brookite (TiO2), +6.75% shear deformation between [100] and [001] by GFN1-xTB (tight binding) => energy relative to the unstrained structure 9.180 meV/atom, shear stress 4.481 GPa
Y3ScAs3S in Amm2 by DFT-r2SCAN => ρ_calc 5.153 g/cm^3, avg. NN distance rNN 2.795 Å, lattice constant a 4.028 Å, b lattice parameter 11.30 Å, c-axis length 8.048 Å, mean separation ⟨d⟩ between scandium and its 6 closest neighbors 2.789 Å
TiSn2 in I4/mmm by PET-OMAD-S (machine-learned potential) => average volume per atom 20.5 A^3/atom
In2Al2P3As in P3m1, lattice fixed to that of Ga2Al2P3As by DFT-PBEsol => static relative permittivity 11.4
Ta2Mo in Cmcm by DFT-HSE06 => density of states within about 0.2 eV of the Fermi energy 0.628 states/eV per atom
Ag2HgSiSe4 in I-42m, +6.75% shear strain between [110] and [001] by DFT-HSE06 => theoretical E_gap 0.83 eV
Pd3Au in I4/mmm, -2.25% (100) biaxial strain, out-of-plane dimension fixed by DFT-HSE06 => theoretical E_gap 0.00 eV
chalcopyrite CuInS2 in I-42d by DFT (LDA) => average volume per atom 20.1 A^3/atom; vs experimental value: volume 21.04 Å³/atom (diffraction)
zinc-blende CdSe in F-43m, -2% isotropic strain within the (110) plane by DFT-r2SCAN => lowest optical-branch frequency at the BZ center (negative for an imaginary mode) 166.7 cm-1
Ba2YAg5S6 in C2/m by GAM => theoretical Eg^dir 1.762 eV
Ba4Sc4AsP3 in I4mm by HISS => average volume per atom 32.4 A^3/atom
Ca4NBiTe in Cmcm by DFT-PBEsol => E_f -1.24 eV per atom